First-principles data

A neutral missing tantalum atom (site 2 of 3) in Ta5TiC3 (R3, no. 146) (36-atom supercell) was studied in TM, where its density of states within about 0.4 eV of the Fermi level equals 0.523 states/eV per atom.

the CoZrMg (110) surface (Cmcm, no. 63) (film thickness 12.4 Å) was studied in rVV10, where its work function equals 3.13 eV.

the GdSeO3Cl (010) surface (Pnma, no. 62) (film thickness 3.5 Å) was studied in HISS, where its ionization potential equals 8.47 eV.

Within PET-OMat-S (machine-learned potential), the Ru4CrTi3 (110) surface (P4/mmm, no. 123) (film thickness 8.6 Å) is found to have a surface energy of 2.41 J/m².

Within HSE06, Fe4Sr4O11 (Cmmm, no. 65) (remark: not the ground state) is found to have a density of states within about 0.4 eV of the Fermi level of 0.002 states/eV per atom and a largest spin moment on one atom of 4.093 μB. Measurements on Fe4Sr4O11 (Cmmm) find an ordered moment of 3.55 μB (for Fe, the largest, as the other Fe site stays paramagnetic).

A neutral missing carbon atom (site 1 of 4) in Ta5Zr3C8 (C2/m, no. 12) (48-atom supercell) was studied in r2SCAN, where its density of states within about 0.4 eV of the Fermi level equals 0.249 states/eV per atom.

the ordered Mg0.75Zn0.25O (100) surface (P4/nmm, no. 129) (film thickness 6.0 Å) was studied in r²SCAN+rVV10, where its surface energy equals 2.40 J/m².

Within r²SCAN+SOC, a neutral aluminum interstitial in Al2AuPtCa (P4/nmm, no. 129) (30-atom simulation cell, with respect to the elemental phases) (remark: doubtful: it includes the strain energy of another functional's geometry) is found to have a formation energy of 1.05 eV.

Within optB88-vdW, CrN (I4/m, no. 87) is found to have a density of states within about 0.4 eV of the Fermi level of 0.731 states/eV per atom.

Within r2SCAN, AuMgCa2 (P4/mmm, no. 123) is found to have a lattice constant a of 3.635 Å, a lattice constant c of 8.263 Å, a density of 4.585 g/cm³, a mean distance to the nearest neighbour of 3.207 Å and a shortest distance between two atoms of 3.107 Å.

A (001)-oriented film of Pd4W (thickness ~8 Å, Pt replacing the outermost Pd atoms) was studied in HSE06, where its density of states within about 0.2 eV of the Fermi level equals 0.579 states/eV per atom.

Within HSE06, neutral lanthanum on the antimony site in GaLa4Sb (C2/c, no. 15) (24-atom simulation cell, with respect to the elemental phases) (remark: doubtful: it includes the strain energy of another functional's geometry) is found to have a formation energy of 3.59 eV.